First-principles data

Task: estimate the CAM-B3LYP result for CaNbOsGa (F-43m).
Answer: calculated electronic band gap 3.7 eV

Q: What does r²SCAN+rVV10 give for NiC$_2$N$_2$SeS (Cm) (+3% uniaxial deformation along [010])?
A: The calculated electronic band gap is 1.2 eV.

Q: What does HSE give for InCu$_2$Sn$_3$ (P$\bar{6}$m2)?
A: The calculated electronic band gap is 0.0 eV.

Task: estimate the HISS result for InCuAgSc (F$\bar{4}$3m) ((001) in-plane biaxial strain of -1%).
Answer: calculated electronic band gap 0.0 eV

Task: estimate the r²SCAN result for ordered MoS$_{0.5}$Te$_{1.5}$ (P$\bar{3}$m1) ((0001) in-plane biaxial strain of -2%).
Answer: calculated electronic band gap 0.0 eV

Q: What does HSE give for In$_2$Pd$_3$Ge (P6/mmm)?
A: The calculated electronic band gap is 0.0 eV.

Task: estimate the evGW@r²SCAN result for SeOF2 (Pca21) (at 8 GPa).
Answer: calculated electronic band gap 6.4 eV

Task: estimate the GGA-PBEsol result for MgTi$_2$Hf (P4/mmm).
Answer: calculated electronic band gap 0.0 eV

Q: What does LAK give for ordered Hg$_{0.5}$Cd$_{0.5}$Se$_{0.75}$Te$_{0.25}$ (Pm) ((100) in-plane biaxial strain of +1.5%)?
A: The calculated electronic band gap is 0.0 eV.

Task: estimate the r²SCAN result for AlPd$_2$La (Pmmn) (constrained to the SrPd$_2$Al lattice).
Answer: calculated electronic band gap 0.0 eV

As measured, BN (P-6m2) has an optical gap of 6.04 eV (deep-UV cryogenic micro-photoluminescence of the exciton).
Task: estimate the HSE result for BN (P-6m2).
Answer: calculated electronic band gap 5.6 eV

Q: What does HSE give for Ga$_4$YN$_5$ (I4/m) (constrained to the ScGa$_4$N$_5$ lattice)?
A: The calculated electronic band gap is 2.7 eV.

Task: estimate the HSE result for ordered MgSnP$_{1.5}$As$_{0.5}$ (C2) ((001) in-plane biaxial strain of +0.75%).
Answer: calculated electronic band gap 1.9 eV

Q: What does PBEsol+DMFT give for PdCuAs (P4/nmm)?
A: The calculated electronic band gap is 0.0 eV.

Task: estimate the optB88-vdW result for Ni$_6$Zr$_2$HfSc$_3$ (C2/m) ((001) in-plane biaxial strain of +1%).
Answer: calculated electronic band gap 0.0 eV

Task: estimate the GGA-PBEsol result for Y$_4$ZnSe$_7$ (Cm).
Answer: calculated electronic band gap 0.6 eV

When ZnO (P63mc) is measured, the band gap is 3.3 eV (hexagonal).
Q: What does DD-PBE0 give for wurtzite zinc monoxide (P6$_3$mc)?
A: The calculated electronic band gap is 2.4 eV.

Q: What does DSH give for IrNaSe$_2$ (P$\bar{3}$m1)?
A: The calculated electronic band gap is 2.0 eV.

Task: estimate the r²SCAN result for Co4AlGa2Ge (Pmmm).
Answer: calculated electronic band gap 0.0 eV

Q: What does HSE give for AlPt$_2$ (Cmc2$_1$)?
A: The calculated electronic band gap is 0.0 eV.

Q: What does HSE give for Cd$_6$STe$_5$ (C2/m)?
A: The calculated electronic band gap is 0.0 eV.

In the lab, In0.5Al0.5N (alloy, wurtzite, P63mc) shows an optical gap of 2.56 eV (film, sputtered on sapphire, degenerate n-type 10^20-10^21 cm-3, Burstein-Moss shifted).
Q: What does evGW0@r²SCAN give for ordered In$_{0.5}$Al$_{0.5}$N (P3m1) ((11$\bar{2}$0) in-plane biaxial strain of +1%)?
A: The calculated electronic band gap is 2.0 eV.

Q: What does HSE give for MgZn3Se4 (Pm)?
A: The calculated electronic band gap is 2.6 eV.

Task: estimate the SG4 result for HgIn$_2$Te$_2$ (P2$_1$/m).
Answer: calculated electronic band gap 0.0 eV

Task: estimate the GGA-PBEsol result for CuPd$_4$ (I4/mmm).
Answer: calculated electronic band gap 0.0 eV

Task: estimate the PBEsol+DMFT result for L10 PtV ((100) in-plane biaxial strain of +4.5%).
Answer: calculated electronic band gap 0.0 eV

Task: estimate the rev-vdW-DF2 result for AuNCO (Cmcm) (on the lattice of AgNCO) (remark: doubtful: it relaxed to a cell whose proportions differ from the given one's by over 8%).
Answer: calculated electronic band gap 1.0 eV

Q: What does DD-r²SCANH give for Au$_2$SiSe$_3$ (Cmc2$_1$)?
A: The calculated electronic band gap is 2.4 eV.

Task: estimate the r²SCAN result for ordered AlP$_{0.25}$As$_{0.5}$Sb$_{0.25}$ (P$\bar{4}$m2).
Answer: calculated electronic band gap 1.3 eV

Q: What does HSE give for Al$_2$GaCuSc$_3$Ge$_2$ (Amm2)?
A: The calculated electronic band gap is 0.0 eV.

Q: What does HSE give for SrAuBi (Cmc21)?
A: The calculated electronic band gap is 0.0 eV.

Task: estimate the HSE result for Mg2SrWO6 (C2/m) (on the lattice of Cd2SrWO6).
Answer: calculated electronic band gap 3.7 eV